Relaxed structures from a DFT study of Bi on P's site in GaP (F-43m)

They can include metastable forms and reference structures, such as a clean host or a free molecule. Learned potentials proposed many of the starting structures, and made any amorphous part.

A periodic cell (BiGa27P26, charge +2), relaxed in DD-RSH-CAM:
54
Lattice="-8.178 0 8.178 0 8.178 8.178 -8.178 8.178 0" pbc="T T T"
Ga -2.732 5.457 2.741
Ga -0.146 2.994 2.877
Ga -5.283 8.036 2.897
P -4.096 4.061 4.079
P -6.821 6.77 4.115
P -9.52 9.5 4.073
Ga -2.724 2.753 5.45
Ga -5.435 5.457 5.445
Ga -10.901 5.457 5.451
Ga -0.015 5.458 5.457
Ga -8.144 8.179 5.472
Ga -2.724 8.174 5.451
Ga -5.441 10.892 5.477
P -6.857 4.124 6.772
P -9.55 6.832 6.803
P -4.087 6.804 6.815
P -12.28 9.5 6.831
P -6.802 9.537 6.824
P -9.53 12.237 6.822
Ga -5.301 2.994 8.025
Ga -0.161 8.043 8.007
Ga -8.179 5.502 8.173
Ga -2.715 5.458 8.159
Ga -10.883 8.18 8.209
Ga -5.446 8.174 8.175
Ga -8.166 10.891 8.187
Ga -2.747 10.893 8.168
Ga -5.458 13.613 8.186
P -9.579 4.124 9.495
P -12.239 6.772 9.531
P -6.812 6.819 9.54
Bi -14.988 9.478 9.543
P -4.094 9.537 9.53
P -6.813 12.254 9.541
P -9.563 14.949 9.549
P -9.529 9.537 9.55
P -12.224 12.302 9.586
Ga -5.445 5.504 10.908
Ga -8.178 8.174 10.905
Ga -2.741 8.182 10.872
Ga -10.877 10.891 10.912
Ga -5.459 10.891 10.893
Ga -8.166 13.613 10.895
P -9.538 6.803 12.264
P -12.227 9.55 12.304
P -6.822 9.537 12.257
P -14.945 12.303 12.309
P -9.54 12.273 12.267
P -12.251 15.011 12.279
Ga -5.481 8.181 13.609
Ga -8.184 10.893 13.604
P -9.576 9.551 14.953
P -12.262 12.274 14.99
P -14.981 14.946 14.964
